Computed values

DFT (PBEsol) run on In5PAs4 (R3m) (remark: without LO-TO splitting) finished: highest zone-center phonon frequency = 307 cm-1
PET-MAD-S 1.6+D3(BJ) (machine-learned potential) run on γ-indium monoselenide, +0.75% uniaxial strain along [11-20] finished: lowest optical phonon at the zone centre (negative if imaginary) = 36.12 cm⁻¹
CHGNet 0.3.0 (machine-learned potential) run on 8H-zinc sulphide (P63mc) finished: volume = 20 Å³/atom; vs measured: volume = 19.71 Å³/atom (8-layer polytype, diffraction)
DFT (PBEsol) run on TaTiO4 (Cmmm), at 2.5 GPa finished: lattice constant a = 6.602 Å, lattice constant b = 6.727 Å, lattice constant c = 2.975 Å, density = 7.361 g/cm³, mean distance to the nearest neighbour = 1.989 Å, shortest distance from O to its first shell of neighbours = 1.982 Å
r2SCAN meta-GGA run on W2Ta2CN (P2/m), -1.5% uniaxial strain along [100] finished: lattice constant a = 4.695 Å, lattice constant b = 3.079 Å, lattice constant c = 5.370 Å, density = 16.16 g/cm³, mean distance to the nearest neighbour = 2.134 Å, shortest distance from Ta to its first shell of neighbours = 2.144 Å
WC run on TiSnSr2O6 (P4/mmm) finished: calculated smallest direct gap = 2.334 eV
r2SCAN meta-GGA run on Zn2Ta (Fd-3m) finished: density of states within about 0.2 eV of the Fermi level = 0.368 states/eV per atom
DFT-LDA run on rock-salt ScP (Fm-3m) finished: density of states within about 0.2 eV of the Fermi level = 0.134 states/eV per atom